Calculated properties

orthorhombic ZrCs<sub>2</sub>O<sub>3</sub> (Cmcm); DFT-HSE06; computed bandgap: 5.42 eV
Ge2SiSe6 (Ibam); r2SCAN+rVV10; density ρ: 4.39 g/cc; energy relative to competing phases: 52 meV atom⁻¹; E<sub>coh</sub>: 3.56 eV atom⁻¹
tetragonal FeMg<sub>2</sub>F<sub>6</sub> (P4<sub>2</sub>/mnm); r2SCAN+U, at 300 K with vibrations; finite-temperature volume V at 300 K (r²SCAN+U, vibrations included): 11.47 Å³ per atom
cubic Zn<sub>2</sub>Ge<sub>3</sub>O<sub>8</sub> (P4<sub>3</sub>32), (100) facet; DFT-r2SCAN; γ<sub>surf</sub>: 1.16 J/m²
tetragonal Pt<sub>3</sub>Sc<sub>4</sub>Li (I4/mmm), (102) facet; DFT-r2SCAN; γ<sub>surf</sub>: 1.37 J/m²
Ni2Co3O8 (Imm2); DFT-r2SCAN; density ρ: 5.54 g/cc; energy relative to competing phases: 16 meV atom⁻¹; E<sub>coh</sub>: 4.72 eV atom⁻¹
rhombohedral Ta<sub>4</sub>Ag<sub>2</sub>O<sub>11</sub> (R-3c), (11-20) facet; band alignment (HSE06, as a correction to r2SCAN); E<sub>CBM</sub> − E<sub>CBM</sub>(InP) at the HSE06 level: 0.36 eV; HSE06 VBO for holes coming from InP: 2.44 eV; HSE06 barrier min(Φ<sub>e</sub>, Φ<sub>h</sub>) for injection from InP at the most stable surface: 0.36 eV
LaAsSe4 (P-1), (001) surface; r2SCAN+rVV10; semilocal EA: 5.38 eV; ionization potential (semilocal DFT): 5.97 eV
rhombohedral Sn<sub>3</sub>Sr (R-3m); r2SCAN+rVV10; mean atomic volume: 28.7 Å³ per atom
La4Ti5Si4O22 (C2/m), neutral O vacancy; DFT-r2SCAN; net moment change per monovacancy (ΔM<sub>vac</sub>): 0.30 μB
NdNbO4 (C2/c); DFT-HSE06; mean atomic volume: 13.3 Å³ per atom [lab value: volume = 13.22 Å³/atom (diffraction)]
Ta2O5 (Pmmn); the study of doping limits (r2SCAN, against HSE06's band edges); n-type Fermi-level pinning position below the conduction band edge: -0.06 eV; p-type doping limit relative to the valence band maximum: 1.30 eV
triclinic CuAg<sub>2</sub>AsO<sub>4</sub> (P1), Mg interstitial (Mg<sub>i</sub>); the study of a defect (r2SCAN, against HSE06's band edges); formation energy of the defect with the Fermi level at mid-gap, under growth conditions that favour it: 2.69 eV; interstitial E<sub>f</sub> at E<sub>F</sub> = E<sub>g</sub>/2 (elemental chemical potential): -3.33 eV
tetragonal Zn<sub>2</sub>AgBO<sub>4</sub> (I-42m), gap: HSE06, wavelength: 589, thickness: 500; r2SCAN with independent particles and HSE06's gap; spread of the absorption onset energy E<sub>onset</sub> between polarisations: 0.14 eV; optical absorption coefficient α at 589 nm: 0.00 per μm; maximum theoretical power conversion efficiency (PCE) of a solar absorber layer 500 nm thick: 2.2 %; high-frequency dielectric constant ε<sub>∞</sub> in the independent-particle approximation: 3.89
Bi2Mo3O12 (P21/c), metal: Li, role: anode; DFT-r2SCAN; average potential for lithium uptake down to 0.05 V: 1.46 V; gravimetric Li capacity (0.05 V lower cut-off): 896 mAh/g; volume change on Li uptake down to 0.05 V: 109 %
neighborite (MgNaF<sub>3</sub>); r2SCAN+U, scaled to measurement; Mn²⁺ emission energy (r2SCAN+U): 2.01 eV
hexagonal GaYGe (P6<sub>3</sub>/mmc), (10-14) facet; DFT-r2SCAN; work function: 4.03 eV
cubic CoV (Pm-3m); DFT-r2SCAN; modulus of rigidity (G): 106 GPa; Young's modulus: 271 GPa
orthorhombic Sr<sub>3</sub>P<sub>4</sub> (Fdd2); DFT-HSE06; computed smallest valence-to-conduction band separation at the same k-point: 1.71 eV; computed E<sub>g</sub> (with SOC): 1.52 eV
Mo3Se4 (R-3), (10-11) surface; DFT-r2SCAN; work function: 5.30 eV
rhombohedral Sb<sub>4</sub>Te<sub>3</sub> (R-3m); r2SCAN+D4; formation energy from the elements: -0.09 eV atom⁻¹
orthorhombic AlInN<sub>2</sub> (Pmc2<sub>1</sub>), S interstitial (S<sub>i</sub>); the study of a defect (r2SCAN, against HSE06's band edges); formation energy of the defect with the Fermi level at mid-gap, under growth conditions that favour it: 5.00 eV; interstitial E<sub>f</sub> at E<sub>F</sub> = E<sub>g</sub>/2 (elemental chemical potential): 3.59 eV
tetragonal Al<sub>8</sub>Cu<sub>4</sub>Ag<sub>3</sub>LiTe<sub>16</sub> (I-4); HSEsol; net spin moment: 0.00 μB/atom
Sr3Ga2As4 (C2/c); HSEsol; net spin moment: 0.00 μB/atom